Simulation summary

SiGe (space group I-4m2), +2% uniaxial strain along [110] / Tersoff (force field) (remark: without LO-TO splitting) / highest Γ-point phonon frequency: 504 cm-1 [lab value: Si0.5Ge0.5 (diamond-type random alloy, Fd-3m): highest zone-centre phonon 490 cm⁻¹ (film, 300 K, Raman scattering)]